When ScAs2S2 in R-3m is calculated with rev-vdW-DF2, the V/N is 20.7 A^3/atom.
Measurements on Nb3Sb (Pm-3n) find a volume of 18.19 Å³/atom (diffraction). We ran r²SCAN on cubic Nb3Sb in Pm-3n and found that its V/N is 18.4 A^3/atom.
When cubic Sc2TcRu in Fm-3m is calculated with r²SCAN, the V/N is 16.6 A^3/atom.
When monoclinic Mn3Fe3Ge2Te2 in C2/m is calculated with r²SCAN, the V/N is 17.0 A^3/atom.
We ran HSE06 on BaSnIr2O6 in P63/m and found that its V/N is 15.8 A^3/atom.
We ran r2SCAN+rVV10 on monoclinic Rb2PbCdBr4Cl2 in P21/c and found that its V/N is 32.7 A^3/atom.
When ThVO4Br in P-1 is calculated with r2SCAN+rVV10, the V/N is 17.6 A^3/atom.
When SrGa2O4 (P21/c) is measured, the volume is 14.42 Å³/atom (diffraction). When monoclinic strontium gallate (SrGa2O4) in P21/m is calculated with r2SCANh, the V/N is 12.0 A^3/atom.
In the lab, CuCl2 (C2/m) shows a volume of 21.92 Å³/atom (diffraction). When tolbachite (CuCl2) in C2/m is calculated with r²SCAN, the V/N is 22.9 A^3/atom.
When Li3P (P63/mmc) is measured, the volume is 14.63 Å³/atom (167 K, diffraction). When cubic lithium phosphide (Li3P) in Fm-3m is calculated with r2SCAN+rVV10, the V/N is 13.0 A^3/atom.
When Ba2AsF in R-3m is calculated with r²SCAN, the V/N is 30.0 A^3/atom.
When CaNi4Sn2 in I4/mcm is calculated with r²SCAN, the V/N is 16.3 A^3/atom.
When trigonal MgZn2As2 in P-3m1 is calculated with HSEsol, the V/N is 18.7 A^3/atom.
We ran r²SCAN on cubic MgSc3N3 in I-43m and found that its V/N is 13.0 A^3/atom.
We ran r²SCAN on Ra2Hf2Si3O12 in P213 and found that its V/N is 14.6 A^3/atom.
We ran r2SCAN+rVV10 on monoclinic Mg2(NO3)(OH)3 in P21 and found that its V/N is 9.7 A^3/atom.